How well do first-principles methods describe Al2Se3 (Cc)?

Density
- calculated, HSE06: 3.8 g/cm³
- calculated, r²SCAN+rVV10: 3.9 g/cm³
- calculated, HSEsol: 3.94 g/cm³
- calculated, r²SCAN: 3.81 g/cm³
- calculated, PBEsol: 3.935 g/cm³
- calculated, r²SCANh: 3.83 g/cm³
- calculated, HSE06+D3: 4.08 g/cm³
- calculated, PBE: 3.7 g/cm³
- experiment: 3.91 g/cm³ (monoclinic)

Formation energy
- calculated, PBEsol: -0.807 eV/atom
- calculated, PBE: -0.845 eV/atom
- calculated, r²SCAN+rVV10: -0.991 eV/atom
- calculated, SOGGA: -0.735 eV/atom
- calculated, RPA@r²SCAN: -1.082 eV/atom
- calculated, r²SCANh: -1.045 eV/atom
- calculated, AM05: -0.784 eV/atom
- calculated, HSE06+D3: -0.957 eV/atom
- calculated, HSEsol: -0.985 eV/atom
- calculated, the RPA on formation and cohesion (on r²SCAN's orbitals): -1.08 eV/atom
- calculated, HSE06: -0.99 eV/atom
- calculated, PET-OMAD-S+D3(BJ) (machine-learned potential): -0.747 eV/atom
- calculated, PET-OMat-S+D3(BJ) (machine-learned potential): -0.806 eV/atom
- calculated, r²SCAN: -1.006 eV/atom
- experiment: -566.8 kJ/mol, or -1.175 eV/atom (formation enthalpy, powder, 298 K, tabulated standard enthalpy of formation)
- experiment: -569 kJ/mol, or -1.18 eV/atom (formation enthalpy, 298 K, thermochemical tables)

Band gap
- calculated, r²SCAN: 2.52 eV
- calculated, PBE+D3(BJ): 1.91 eV
- calculated, PBE0: 3.60 eV
- calculated, G0W0 with spin-orbit coupling: 3.55 eV
- calculated, LDA: 1.72 eV
- calculated, PBE: 1.81 eV
- calculated, HSE06: 2.91 eV
- calculated, GW (G0W0@PBE): 3.17 eV
- calculated, PBEsol: 1.83 eV
- calculated, PBEsol+D3(BJ): 1.93 eV
- calculated, GW (G0W0@r²SCAN): 3.55 eV
- calculated, SOGGA: 1.85 eV
- calculated, AM05: 1.90 eV
- calculated, DD-r²SCANH with spin-orbit coupling: 3.58 eV
- experiment: 3.1 eV (α, monoclinic)